Simulation summary

We ran MACE-MPA-0 (machine-learned potential) on Sr$_2$AlBiO$_6$ in Fm-3m (P = 3 GPa) and found that its atomic volume is 12.9 Å3/atom.
We ran SevenNet-0 (machine-learned potential) on Hf$_2$VRu$_3$Si$_3$ in Amm2 and found that its atomic volume is 15.1 Å3/atom.
When Ni$_3$Ag$_3$Al$_2$ in Pmm2 (biaxially strained by -1% in the (001) plane) is calculated with DFT (LDA), the atomic volume is 13.1 Å3/atom.
When Re$_3$B in Cmcm (P = 12 GPa) is calculated with PBE+rVV10L, the atomic volume is 12.1 Å3/atom. Experimentally, Re3B (Cmcm) at ambient pressure has a volume of 12.21 Å³/atom (diffraction).